Computed values

- tetragonal barium titanate: PBEsol volume 12.8 A^3/atom; vs experimental value: volume 12.81 Å³/atom (298 K, diffraction)
- FeB4 (Pnnm): LDA volume 6.9 A^3/atom; vs experimental value: volume 7.28 Å³/atom (diffraction)